compound  space group  system  experiment  theory  remark  calculated band gap [eV]
BeAg2I3Br  Cm, No. 8  -  -  r²SCAN  -  2.9
Sc5TiIn2N2  I4/mmm, No. 139  -  -  PBEsol  -  0.0
Sc3AlN4  Pm-3m, No. 221  (001)-plane biaxial strain: +3%  -  HSE06  -  1.4
AgCuCdSiSe4  I-4  -  -  LDA  -  0.2
BaMg2As2  I4/mmm  -  -  r²SCAN  -  0.9
Ga2AlAsS3  Cm, No. 8  -  -  PBEsol  -  0.8
MoSnS2Se2  P-6m2, No. 187  -  -  rVV10  doubtful: it relaxed to a cell whose proportions differ from the given one's by over 8%  0.0
Hg2Zn3S5  R3m, No. 160  +2% axial strain in the [11-20] direction  -  HSE06  -  1.5
lanthanum oxybromide  P4/nmm, No. 129  -  optical gap 5.35 eV (powder, diffuse reflectance edge)  optB88-vdW  -  3.8
Ni2CuSn  I4/mmm  +2% biaxial strain in the (001) plane  -  HSE06  doubtful: it relaxed to a cell whose proportions differ from the given one's by over 8%  0.0
HfTi3N4  Pm-3m  -  -  PBEsol+SOC  -  0.0
In2SbGaAlAs5  Cm, No. 8  -  -  B1WC  -  0.8
InGaSbAs  Pmc2_1, No. 26  -  -  HSE06  doubtful: the run may have ended in a false, metastable or unconverged electronic or spin state  0.0
w-boron nitride  -  -1.2% axial strain in the [11-20] direction  unstrained BN (hexagonal layered, P63/mmc): band gap 6.08 eV (two-photon excitation spectroscopy)  mBJ  -  6.6
MoSSe  Cm, No. 8  -  MoSSe (P3m1): band gap 1.96 eV (film, 1 layer, 13 K, scanning tunnelling spectroscopy)  GW (G0W0@r²SCAN)  -  1.3
Sr2PdPt  R3m, No. 160  in the Sr2PdCu lattice  -  MS0  -  0.0
CoPtGe2Si2  R-3m, No. 166  in the CoNiGe2Si2 lattice  -  r²SCAN  -  0.0
Nb4N5  I4/m, No. 87  +0.75% axial strain in the [100] direction  -  r²SCAN+SOC  -  0.0
TiIrBi  F-43m, No. 216  -  -  SCAN  -  0.8
InGa2Al3As6  P3m1, No. 156  (0001)-plane biaxial strain: +4.5%  -  r²SCAN  -  0.5
TiPtZn  P4mm, No. 99  -  -  r²SCAN+rVV10  -  0.0
CaSe  F-43m  -  CaSe (phase not stated): band gap 3.85 eV (2 K, indirect, X-Γ)  r²SCAN  -  3.7
CuNbO3  C2/m, No. 12  (001)-plane biaxial strain: +1%  unstrained CuNbO3 (monoclinic, C2/m): band gap 2.0 eV  GW (G0W0@r²SCAN)  -  2.3
Ta3Mo5  Im-3m, No. 229  in the V3Mo5 lattice  -  HSE06  -  0.0
Lu2Ir3Ga  R-3m, No. 166  -  -  r²SCAN+rVV10  -  0.0
Rb2FCl  R-3m  -  -  M06-2X  -  8.0
A15 V3Ir  Pm-3n  +3% uniaxial strain along [001]  unstrained V3Ir (A15, Pm-3n): band gap 0 eV (a metal, no gap)  HSE06  -  0.0
Hf3Si4C7  R3m, No. 160  -  -  HSE12s+SOC  -  1.5
Na4PdPtSe4  Cm, No. 8  -  -  GW (G0W0@r²SCAN)  -  1.7
MgPt3  Fmmm, No. 69  -  -  HSE06  -  0.0
wurtzite ZnTe  P63mc  +1% biaxial strain in the (11-20) plane  ZnTe (P63mc): band gap 2.3 eV (nanostructure, micro-photoluminescence of single nanowires at room temperature)  PBEsol  -  1.1
HfSn2O6  P-31m  +2.4% uniaxial strain along [0001]  -  LC-ωPBE  -  10.7